First-principles data

Ag<sub>2</sub>PbTiO<sub>4</sub> (P-3m1), at a pressure of 4 GPa / revPBE / calculated band gap: 0.00 eV
AlGa<sub>5</sub>N<sub>6</sub> (P31m) / GGA-PBE / calculated band gap: 2.09 eV
InTe (R3m), +1.2% (0001) biaxial strain / HSE06@PBE (remark: doubtful: the gap is so narrow that the bands may be crossed or inverted) / calculated band gap: 0.09 eV; vs measured: unstrained InTe (tetragonal TlSe-type, I4/mcm): band gap = 0.4 eV (77 K, scanning tunnelling spectroscopy)
AuAg<sub>5</sub>Cl<sub>6</sub> (R3) / GGA-PBE / calculated band gap: 1.03 eV
TiCu (Amm2), ε_[100] = -2%, uniaxial / GGA-PBE / calculated band gap: 0.00 eV
PdNi (R-3m), starting from the CuPt-type structure / GGA-PBE / calculated band gap: 0.00 eV
NaCuAs (P6<sub>3</sub>/mmc), fixed NaAgAs cell / r²SCAN / calculated band gap: 0.00 eV
Hf<sub>3</sub>TiO<sub>8</sub> (P-4m2) / PBE0 / calculated band gap: 4.55 eV
GaAl<sub>3</sub>As<sub>4</sub> (Cm) / LDA / calculated band gap: 1.23 eV; vs measured: Ga0.25Al0.75As (alloy, F-43m): band gap = 2.0 eV (300 K, indirect, Schottky barrier photoresponse)
Mo2S3Se (P3m1), -3% uniaxial strain along [0001], other dimensions held / PBE0@PBE / calculated band gap: 1.61 eV; vs measured: Mo2S3Se (alloy, P63/mmc): optical gap = 1.79 eV (1 layer, photoluminescence)
Ba<sub>2</sub>ZrTiO<sub>6</sub> (P4mm), +1.5% (001) biaxial strain / SCAN / calculated band gap: 2.83 eV; vs measured: unstrained Ba2ZrTiO6 (alloy, Pm-3m): band gap = 3.3 eV (diffuse reflectance)
alpha-CdIn<sub>2</sub>Se<sub>4</sub>, +1% (001) biaxial strain, out-of-plane dimension fixed / HSE06@PBE / calculated band gap: 1.64 eV; vs measured: unstrained CdIn2Se4 (P-42m): band gap = 1.55 eV (photocurrent spectral response in a photoelectrochemical cell)
Al2O3 (Pna21), -2% biaxial strain in the (001) plane / r2SCAN+D3(BJ)-ATM / calculated band gap: 6.28 eV; vs measured: unstrained Al2O3 (hR10, R-3c): band gap = 8.7 eV (ceramic, >99% purity)
zinc-blende GaAs (F-43m) / GGA-PBE / calculated band gap: 0.15 eV; vs measured: band gap = 1.4 eV (300 K)
4H-SiC / HSE06@PBE / calculated band gap: 3.17 eV; vs measured: band gap = 3.2 eV (4H, scanning tunnelling spectroscopy)
perovskite Ti<sub>3</sub>AlN / HSE03 / calculated band gap: 0.00 eV